First-principles data

Crystal; Space group; Case; Method; Remark; Result; observed
I2 S2 Zr1; -; As_S defect (site 2 of 2) in a sheet, 1 in 12; r2SCAN+rVV10; -; ionization potential 5.8 eV; -
D019 Mg3Y; P63/mmc; Mn substituting for Mg, 1 in 18; PBEsol+SOC; -; "DOS near E_F (about ±0.4 eV) 0.816 states/eV per atom; total magnetization of the cell 3.533 μB; highest spin moment of any atom 3.800 μB; maximum absolute site-resolved orbital moment m_orb 0.014 μB"; -
InBi; -; (010) film, about 8 Å thick (on the ordered crystal's own axes); DFT-r2SCAN; doubtful; work function 4.3 eV; -
Ag1 Ba1 In1 P2; C2/m; V_In^{×} defect, 30-atom cell, from the pure elements; DFT-r2SCAN; -; energy of formation 2.3 eV; -
Ag2 Ba1 S4 V1; I222; (010) face, 7.0 Å film; DFT-r2SCAN; -; highest spin moment of any atom 0.988 μB; -
La2 O6 Sc1 Y1; P2_1/c; -; DFT-PBEsol; -; volume per atom 14 Å³/atom; -
B2 uranium arsenide; -; (110) face, 7.3 Å film; DFT-PBEsol; -; total magnetic moment per atom 1.3 μB per atom; -
Al2 Ti1; I4_1/amd; -; MACE-MPA-0 (machine-learned potential); -; volume per atom 16 Å³/atom; Al2 Ti1 (Cmmm): volume = 16.09 Å³/atom (diffraction)
Ag2 Au1 In1; I-4m2; (100) face, 4.2 Å film; DFT-r2SCAN; -; "average nearest-neighbour interatomic distance 2.846 Å; film thickness (nucleus to nucleus) 2.448 Å; shortest interatomic distance 2.816 Å"; -
ZnAl2Se4; I-42m; (101) surface, 9.7 Å film; sX-LDA; -; electron affinity χ 4.1 eV; -
K1 Li2 Lu1 Sb2; P-3m1; (11-20) face, 4.6 Å film; HSEsol; doubtful: it includes the strain energy of another functional's geometry; surface energy γ 0.6 J/m^2; -
AlB3N2P2; Cm; -; HSE12; -; calculated energy gap 2.9 eV; -